Q: What does r2SCAN meta-GGA give for Bi2Se2S in R3m?
A: The refractive index n⊥ for polarisation normal to c is 4.053 and the index of refraction for c-polarized light is 3.131.

Task: estimate the r2SCAN meta-GGA result for Ba2As6O11 in P1.
Answer: n for E ∥ (θ = 12° from z, φ = 81° from x) 1.821, n for E ∥ (θ = 84° from z, φ = −40° from x) 1.937 and n for E ∥ (θ = 80° from z, φ = −131° from x) 1.974

Task: estimate the r2SCAN meta-GGA result for α-quartz germanium oxide in P3_121.
Answer: refractive index n⊥ for polarisation normal to c 1.708 and index of refraction for c-polarized light 1.736
In the lab, it shows a refractive index of 1.695 (single crystal, at 589 nm, in the basal plane, polarizing microscope) and a refractive index of 1.735 (α-quartz type, along c).

Task: estimate the r2SCAN meta-GGA result for La3AgSnS7 (lanthanum silver tin sulfide) in P6_3.
Answer: refractive index n⊥ for polarisation normal to c 2.614 and index of refraction for c-polarized light 2.603

Task: estimate the r2SCAN meta-GGA result for Na5WO4N in Cmc21.
Answer: refractive index for light polarized along the a axis 1.734, nb 1.739 and index of refraction for c-polarized light 1.719

Q: What does r2SCAN meta-GGA give for KInP2S7 in C2?
A: The n for E ∥ (θ = 3° from z, φ = 180° from x) is 1.947, the nb is 2.171 and the n for E ∥ (θ = 87° from z, φ = 0° from x) is 2.243.

Q: What does r2SCAN meta-GGA give for HfSnO4 (hafnium tin oxide) in I-4m2?
A: The refractive index n⊥ for polarisation normal to c is 1.948 and the index of refraction for c-polarized light is 1.962.

Q: What does r2SCAN and r2SCAN+rVV10 give for Mg5Te4S in I-4m2?
A: The refractive index n⊥ for polarisation normal to c is 2.194 and the index of refraction for c-polarized light is 2.208.

Task: estimate the r2SCAN meta-GGA result for AgIn4GaSe8 (silver indium gallium selenide) in P-42m.
Answer: refractive index n⊥ for polarisation normal to c 2.681 and index of refraction for c-polarized light 2.676

Task: estimate the r2SCAN meta-GGA result for hexagonal lithium potassium sulphate.
Answer: refractive index n⊥ for polarisation normal to c 1.478 and index of refraction for c-polarized light 1.480
Measurements on it find a refractive index of 1.4723 (hexagonal, at 589 nm, in the basal plane) and a refractive index of 1.469 (powder, at 589 nm, along c, grain immersion in white light).

Task: estimate the r2SCAN meta-GGA result for CaB2C6 in Fmm2.
Answer: refractive index for light polarized along the a axis 3.740, nb 1.876 and index of refraction for c-polarized light 3.587

Task: estimate the r2SCAN meta-GGA result for NaI3O8 in P-4.
Answer: refractive index n⊥ for polarisation normal to c 1.992 and index of refraction for c-polarized light 1.820